First-principles data

| Crystal | Symmetry | System | measured | Method | Result |
|---|---|---|---|---|---|
| NbReO4 | I41md | - | - | DFT-r2SCAN | magnetic moment per atom 0.0 Bohr magnetons per atom |
| CsTcH8 | C2/m, #12 | - | - | DFT-r2SCAN | magnetic moment per atom 0.0 Bohr magnetons per atom |
| NaNi3AlO5 | P2/m, #10 | - | - | DFT-r2SCAN | volumetric mass density 5.48 g cm⁻³; energy above the lowest-energy combination of other phases 48 meV/atom; crystal binding energy relative to isolated atoms 5.06 eV/atom |
| CsAuBiAs | Cmc21, #36 | - | - | r2SCAN+rVV10 | elastic shear modulus 11.3 GPa; Young's modulus of elasticity 29 GPa |
| Sr2Mn2CuP2N | Immm | - | - | DFT-r2SCAN | FM stabilisation energy against the most favourable competing order -501 meV per magnetic atom |
| niobium pentabromide | P63/mmc, #194 | - | NbBr5 (P-1): volume = 30.28 Å³/atom (215 K, diffraction) | HSE06+D3 | volume 36 Å³/atom |
| tetravanadium heptoxide | P-1, #2 | - | band gap = 0.15 eV | DFT-HSE06 | computed energy gap 1.5 eV |
| HfMnPd2 | Fm-3m | - | - | DFT-r2SCAN | magnetic moment per atom 1.2 Bohr magnetons per atom |
| LiFeF4 | P-1, #2 | - | - | DFT-r2SCAN | volume 11 Å³/atom |
| GdU2O5F | Imm2, #44 | - | - | DFT-HSE06 | maximum local magnetic moment 6.88 μB; saturation magnetisation μ_0M_s 0.28 T; FM stabilisation energy against the most favourable competing order -1 meV per magnetic atom |
| FeAlSb2O8 | P2/m | - | - | DFT-HSE06 | formation energy from the elements -1.8 eV/atom |
| BaRhSF | P4/nmm, #129 | non-spin-polarized | - | DFT-PBE | volumetric mass density 5.98 g cm⁻³; crystal binding energy relative to isolated atoms 4.87 eV/atom; N(E_F) 0.67 per eV per atom |